DFT results

With DFT (r2SCAN), we obtain for cubic InPb in Pm-3m (remark: without LO-TO splitting) a highest Γ-point phonon frequency of 70 1/cm.

With EAM (force field), we obtain for tetragonal TiWAl6 in P4/mmm (-0.8% biaxial strain in the (001) plane) (remark: doubtful: it relaxed to a cell whose proportions differ from the given one's by over 8%; without LO-TO splitting) a highest Γ-point phonon frequency of 289 1/cm.

With PET-OMAD-S+D3(BJ) (machine-learned potential), we obtain for In2GaN3 in Imm2 (remark: without LO-TO splitting) a highest Γ-point phonon frequency of 626 1/cm.

With DFT (PBEsol), we obtain for cubic NbMoCo4 in F-43m (remark: without LO-TO splitting) a highest Γ-point phonon frequency of 391 1/cm.

Calculations on rhombohedral B2PSb in R3m (at 8 GPa) with DFT (PBEsol) (remark: without LO-TO splitting) yield a highest Γ-point phonon frequency of 813 1/cm.

With DFT (PBE), we obtain for an atomically thin sheet of ordered W0.5Mo0.5Se2 (+4% biaxial strain in its plane) (remark: without LO-TO splitting) a highest Γ-point phonon frequency of 317 1/cm.

With PET-MAD-S 1.6 (machine-learned potential), we obtain for TiC in Fm-3m (on the lattice of VC) (remark: without LO-TO splitting) a highest Γ-point phonon frequency of 616 1/cm.

With MACE-MPA-0 (machine-learned potential), we obtain for monoclinic ordered Sn0.5Si0.5O2 in P2 (remark: without LO-TO splitting) a highest Γ-point phonon frequency of 1002 1/cm.

Calculations on an atomically thin sheet of nickel(II) bromide with DFT (PBEsol) (remark: without LO-TO splitting) yield a highest Γ-point phonon frequency of 214 1/cm.

With SevenNet-l3i5+D3(BJ) (machine-learned potential), we obtain for monoclinic ordered ZrSe1.5S0.5 in Cm (remark: without LO-TO splitting) a highest Γ-point phonon frequency of 324 1/cm.

With DFT (PBE), we obtain for trigonal ordered Mg0.5Cd0.5S0.5Se0.5 in P3m1 (-1.6% biaxial strain in the (10-10) plane) (remark: without LO-TO splitting) a highest Γ-point phonon frequency of 300 1/cm.

With PET-MAD-S 1.6+D3(BJ) (machine-learned potential), we obtain for tetragonal Ba2HfPbO6 in P4/mmm (+1% biaxial strain in the (001) plane) (remark: without LO-TO splitting) a highest Γ-point phonon frequency of 719 1/cm.

Calculations on Mg4GeSiO8 in I-4 with rigid-ion Morse (force field) (remark: without LO-TO splitting) yield a highest Γ-point phonon frequency of 888 1/cm.

Calculations on L10 NiFe (-1% biaxial strain in the (001) plane) with SevenNet-l3i5 (machine-learned potential) (remark: without LO-TO splitting) yield a highest Γ-point phonon frequency of 232 1/cm.

With GFN1-xTB (tight binding), we obtain for orthorhombic Pb3CdSeTe3 in Pmmm (-3.6% uniaxial strain along [010], other dimensions held) (remark: without LO-TO splitting) a highest Γ-point phonon frequency of 162 1/cm.

With DFT (PBEsol), we obtain for cubic niobium monocarbide in Fm-3m (on the lattice of ZrC) (remark: without LO-TO splitting) a highest Γ-point phonon frequency of 386 1/cm. Experiment gives unstrained NbC (Fm-3m) a zone-centre TO phonon of 17 THz (zone-centre optical mode, TO and LO not distinguished).

With DFT-LDA, we obtain for AlGaB2As4 in P-42m (remark: without LO-TO splitting) a highest Γ-point phonon frequency of 618 1/cm.

Calculations on monoclinic ordered Cd0.75Zn0.25Se in Pm with Stillinger-Weber (force field) (remark: without LO-TO splitting) yield a highest Γ-point phonon frequency of 304 1/cm.

With DFT (PBE), we obtain for wurtzite ZnS in P63mc (remark: without LO-TO splitting) a highest Γ-point phonon frequency of 322 1/cm. In experiments on ZnS (F-43m), the highest zone-centre phonon is 277.5 cm⁻¹ (16 K, Raman scattering).

With MACE-MPA-0 (machine-learned potential), we obtain for CoNiAl4 in P4/nmm (remark: without LO-TO splitting) a highest Γ-point phonon frequency of 303 1/cm.

Calculations on WMoN2 in P-3m1 with DFT (PBE) (remark: without LO-TO splitting) yield a highest Γ-point phonon frequency of 598 1/cm.

Calculations on rock salt lithium chloride in Fm-3m (-1% biaxial strain in the (110) plane) with DFT-LDA (remark: without LO-TO splitting) yield a highest Γ-point phonon frequency of 253 1/cm. In experiments on LiCl (Fm-3m), the highest zone-centre phonon is 201 cm⁻¹ (film, far-infrared transmission).

With GFN1-xTB (tight binding), we obtain for cubic divanadium carbide in Fd-3m (remark: without LO-TO splitting) a highest Γ-point phonon frequency of 502 1/cm.

With PBE+D3(BJ), we obtain for berndtite (tin disulfide) in P-3m1 (-1.2% uniaxial strain along [1-100]) (remark: without LO-TO splitting) a highest Γ-point phonon frequency of 337 1/cm. Experimentally, unstrained SnS2 (P-3m1) has a highest zone-centre phonon of 339 cm⁻¹ (single crystal, room-temperature far-infrared reflectivity).